## CsRbLa$_{2}$O$_{4}$ (space group No. 187), -2% [1$\bar{1}$00] uniaxial strain
DFT-LDA results
average volume per atom: 19.1 Å³ per atom

## TiCo6Al6 (space group Immm)
GGA-PBEsol results
average volume per atom: 12.5 Å³ per atom

## skippenite (Bi$_{2}$Se$_{2}$Te) (space group No. 166), (11$\bar{2}$0) biaxial strain, ε = +4.5%
GFN1-xTB (tight binding) results
average volume per atom: 29.0 Å³ per atom
experiment: unstrained Bi2Se2Te (R-3m): volume = 29.43 Å³/atom (diffraction)

## NaCd2AlTe4 (space group I-42m)
GGA-PBEsol results
average volume per atom: 34.0 Å³ per atom

## Mn$_{3}$Co$_{4}$ (space group No. 139)
r²SCAN results
average volume per atom: 11.7 Å³ per atom

## BaAl$_{2}$Fe$_{2}$O$_{7}$ (space group No. 176), external pressure of 4.5 GPa
GGA-PBEsol results
average volume per atom: 12.2 Å³ per atom

## Cd6ZrO8 (space group Fm-3m), at 2 GPa
HSE results
average volume per atom: 13.7 Å³ per atom

## CuSiO3 (space group Pmma)
rev-vdW-DF2 results
remark: not the ground state
average volume per atom: 11.6 Å³ per atom
experiment: CuSiO3 (R-3): volume = 15.50 Å³/atom (diffraction)

## barium orthovanadate (space group No. 166), (0001) biaxial strain, ε = +2%
r²SCAN results
average volume per atom: 16.3 Å³ per atom
experiment: unstrained Ba3V2O8 (R-3m): volume = 15.88 Å³/atom (diffraction)

## CsCoC$_{4}$O$_{4}$ (space group No. 82), (001) biaxial strain, ε = -1.5%
r²SCAN results
average volume per atom: 18.2 Å³ per atom

## MgY$_{2}$Ni$_{4}$Sn$_{3}$ (space group No. 115)
r²SCAN results
average volume per atom: 18.8 Å³ per atom

## ordered CdSe$_{0.75}$Te$_{0.25}$ (space group No. 8), (100) biaxial strain, ε = -1.2%
r²SCAN results
average volume per atom: 30.0 Å³ per atom